First-principles data

ordered Ge₀.₂₅Si₀.₇₅C (P3m1, No. 156), ε_biax = -1.5% in the (0001) plane by DFT-PBEsol -> wavenumber of the lowest-lying optical phonon at the Brillouin zone centre (negative if imaginary) 145.9 cm⁻¹, average electronic part of the relative permittivity 7.306
SnZnPbSe₄ (I4̄, No. 82) by r2SCAN+rVV10 -> average volume per atom 30.6 Å³ per atom
scandium orthoaluminate (R3c, No. 161), ε_biax = -0.8% in the (0001) plane by PET-MAD-S 1.6 (machine-learned potential) -> average volume per atom 9.7 Å³ per atom; vs measured: unstrained ScAlO3 (Pnma): volume 9.30 Å³/atom (293 K, diffraction)
Be₃Cd₃SSe₅ (P3m1, No. 156) by DFT-PBE -> G_VRH 22.82 GPa, Young's modulus (Voigt–Reuss–Hill average) 60.19 GPa, elastic stiffness coefficient c11 79.29 GPa, elastic stiffness coefficient c12 37.04 GPa, elastic stiffness coefficient c13 35.52 GPa